{"formula": "Pb2OPo", "sg": "P4/nmm", "xc": "BEEF-vdW", "volume per atom [Å3/atom]": 29}
{"formula": "SrRh4P3", "sg": "P4/mmm", "case": "+2.4% shear strain between [110] and [001]", "xc": "MS1", "DOS near EF (about ±0.2 eV) [states/eV per atom]": 0.316}
{"formula": "CrTi2HfN4", "sg": "Cmmm", "case": "-1% uniaxial strain along [010]", "xc": "PBEsol", "net spin moment [μB per atom]": 0.1}
{"formula": "V2SSe3", "sg": "Pmn2_1", "xc": "HSE06", "net spin moment [μB per atom]": 0.4}
{"formula": "21R-SiC", "case": "+6.75% shear strain between [1-100] and [0001]", "xc": "r2SCAN", "⟨dNN⟩ [angstrom]": 1.867, "shortest C nearest-neighbour distance [angstrom]": 1.863, "d_max from C to its first coordination shell [angstrom]": 1.917}
{"formula": "Ti8FeCo3In4", "sg": "P1", "case": "at 8 GPa", "xc": "LDA", "DOS near EF (about ±0.4 eV) [states/eV per atom]": 0.895}
{"formula": "β-InSe", "case": "+2% uniaxial strain along [0001]", "measured": "unstrained InSe (P63/mmc): band gap 1.34 eV (12 K, photoluminescence)", "xc": "LDA (VWN)", "calculated minimum direct band gap [eV]": 0.358}
{"formula": "Pd4In3Sn3", "sg": "Pm", "xc": "PBEsol", "volume per atom [Å3/atom]": 20}